Simulation summary

| Formula | Symmetry | System | lab value | Functional | Remark | Highest optical phonon frequency at Γ [1/cm] |
|---|---|---|---|---|---|---|
| monoclinic Ti₃VC₂N₂ | No. 8 | - | - | GFN1-xTB (tight binding) | without LO-TO splitting | 614 |
| orthorhombic InGa₃As₂Sb₂ | No. 35 | biaxial ε_∥ = -1%, (001) plane | - | SevenNet-0 (machine-learned potential) | without LO-TO splitting | 198 |
| tetragonal Li₆O₂ClBr | No. 123 | biaxial ε_∥ = -2%, (001) plane | - | DFT (LDA) | without LO-TO splitting | 619 |
| trigonal MgCdSTe | No. 156 | biaxial ε_∥ = +3%, (0001) plane | - | PET-OMAD-S (machine-learned potential) | without LO-TO splitting | 332 |
| hcp elemental magnesium | - | under biaxial strain of -3.6% in the (112̄0) plane, other dimensions fixed | unstrained Mg (hcp, P63/mmc): highest zone-centre phonon = 7.23 THz (290 K, Γ3+ mode, from force-constant fit to measured phonon data) | MACE-MPA-0 (machine-learned potential) | without LO-TO splitting | 264 |
| wurtzite gallium monoarsenide | No. 186 | - | GaAs (P63mc): highest zone-centre phonon = 267 cm⁻¹ (nanostructure, Raman scattering at room temperature) | MACE-MPA-0 (machine-learned potential) | without LO-TO splitting | 245 |
| cubic ordered Ga₀.₂₅Sc₀.₇₅N | No. 215 | - | - | DFT-PBE | without LO-TO splitting | 612 |
| tetragonal zirconium silicon sulfide | No. 129 | biaxial ε_∥ = +1.6%, (110) plane | unstrained ZrSiS (tetragonal PbFCl-type, P4/nmm): highest zone-centre phonon = 347 cm⁻¹ (single crystal, 300 K, Raman spectroscopy) | PET-MAD-S 1.6 (machine-learned potential) | without LO-TO splitting | 343 |
| Ge4S4SeTe3 | R3m | - | - | PET-MAD-S 1.6 (machine-learned potential) | without LO-TO splitting | 328 |
| WMoSeTe3 | P3m1 | - | - | rev-vdW-DF2 | without LO-TO splitting | 308 |
| orthorhombic ZrGe₂SiO₈ | No. 35 | - | - | DFT-PBEsol | without LO-TO splitting | 847 |
| orthorhombic Ti₃SnO₈ | No. 71 | - | - | DFT-PBEsol | without LO-TO splitting | 775 |
| trigonal Al₃As₂Sb | No. 156 | - | - | DFT-PBEsol | without LO-TO splitting | 367 |
| orthorhombic W₂MoSi₆ | No. 21 | under biaxial strain of +2.4% in the (100) plane, other dimensions fixed | - | PET-OMAD-S (machine-learned potential) | without LO-TO splitting | 378 |
| Ge2CO2 | - | sheet, +1.5% biaxial strain in its plane | - | DFT-PBEsol | without LO-TO splitting | 799 |
| cubic Ba₇CaSn₈O₂₄ | No. 221 | - | - | rigid-ion Morse (force field) | without LO-TO splitting | 835 |
| trigonal In₃GaN₃As | No. 156 | biaxial ε_∥ = +2%, (112̄0) plane | - | DFT-PBEsol | without LO-TO splitting | 528 |
| zinc-blende copper monobromide | - | -1% [111] uniaxial strain | unstrained CuBr (F-43m): highest zone-centre phonon = 138 cm⁻¹ (single crystal, 80 K, Raman) | PET-OMAD-S (machine-learned potential) | without LO-TO splitting | 145 |
| wurtzite cadmium(II) telluride | No. 186 | - | CdTe (F-43m): highest zone-centre phonon = 141 cm⁻¹ (Raman scattering) | DFT-r2SCAN | without LO-TO splitting | 143 |
| orthorhombic HfW₃S₄O₄ | No. 65 | - | - | MACE-MPA-0 (machine-learned potential) | doubtful: it relaxed to a cell whose proportions differ from the given one's by over 8%; without LO-TO splitting | 425 |
| orthorhombic MnFePd₂ | No. 47 | - | - | MACE-MPA-0 (machine-learned potential) | not the ground state; without LO-TO splitting | 218 |
| hexagonal Ba₂AgAuBi₂ | No. 187 | -3% [0001] uniaxial strain | - | DFT (LDA) | without LO-TO splitting | 136 |
| tetragonal GaSbP₂ | No. 115 | lattice parameters set to GaAlP₂ values | - | MACE-MPA-0 (machine-learned potential) | without LO-TO splitting | 386 |
| rhombohedral HgZnSSe | No. 160 | -3.6% strain along the [0001] axis, no transverse cell relaxation | - | Stillinger-Weber (force field) | without LO-TO splitting | 438 |